{"formula": "tetragonal BaNH", "sg": "#107", "xc": "r2SCAN+rVV10", "atomic volume [Å3/atom]": 17.1}
{"formula": "Li2PS3", "sg": "P-31m", "xc": "DFT (r2SCAN)", "volumetric mass density [g/cm³]": 2.22, "E_compound − E_competing phases [meV atom⁻¹]": -40, "cohesive energy [eV per atom]": 3.59}
{"formula": "tetragonal CsAuCl3 perovskite", "sg": "I4/mmm", "xc": "r2SCAN+rVV10", "volumetric mass density [g/cm³]": 4.98, "E_compound − E_competing phases [meV atom⁻¹]": -29, "cohesive energy [eV per atom]": 3.03}
{"formula": "ZrRu2Si2", "sg": "I4/mmm", "xc": "DFT (r2SCAN)", "volumetric mass density [g/cm³]": 7.48, "cohesive energy [eV per atom]": 6.36, "density of states at the Fermi energy [per eV per atom]": 0.32}
{"formula": "orthorhombic KBF2(OH)2", "sg": "#19", "xc": "r2SCAN+rVV10", "E_compound − E_competing phases [meV atom⁻¹]": 18}
{"formula": "tetragonal RbKFe2F6", "sg": "#97", "xc": "r2SCAN+U", "ΔE_f [eV per atom]": -2.79}
{"formula": "cubic Sr2MnSbO6", "sg": "#225", "xc": "DFT (r2SCAN)", "ΔE_f [eV per atom]": -2.47}
{"formula": "C14 YOs2 (0001) surface", "xc": "DFT (r2SCAN)", "surface energy [J m-2]": 2.17}
{"formula": "CrNbO4", "sg": "Imma", "measured": "CrNbO4 (alloy, P42/mnm): shear modulus 100 GPa, Young's modulus 253 GPa", "xc": "r2SCAN+U", "rigidity modulus [GPa]": 110, "elastic modulus [GPa]": 273}
{"formula": "triclinic CuV2O6", "sg": "#2", "xc": "DFT-PBE", "net magnetic moment μ [Bohr magnetons per atom]": 0.00}
{"formula": "cubic Si3N4", "measured": "shear modulus 148 GPa (γ, spinel, nanoindentation), Young's modulus 583.8 GPa (cubic spinel (gamma), ceramic, Brillouin scattering)", "xc": "DFT-PBE", "rigidity modulus [GPa]": 247, "elastic modulus [GPa]": 579}
{"formula": "BiCdO2I", "sg": "Cmcm", "xc": "r2SCAN+rVV10", "volumetric mass density [g/cm³]": 7.74, "E_compound − E_competing phases [meV atom⁻¹]": 25, "cohesive energy [eV per atom]": 3.37}
{"formula": "tetragonal V4FeZnB4", "sg": "#83", "xc": "DFT (r2SCAN)", "compression modulus [GPa]": 246}
{"formula": "rhombohedral Rb3AuS2", "sg": "#167", "xc": "r2SCAN+rVV10", "volumetric mass density [g/cm³]": 4.13, "E_compound − E_competing phases [meV atom⁻¹]": -55, "cohesive energy [eV per atom]": 3.17}
{"formula": "rhombohedral NdZnPO", "sg": "#166", "xc": "DFT-PBE", "ΔE_f [eV per atom]": -1.81}
{"formula": "tetragonal LiRuSn4", "sg": "#140", "xc": "DFT-PBE", "net magnetic moment μ [Bohr magnetons per atom]": 0.00}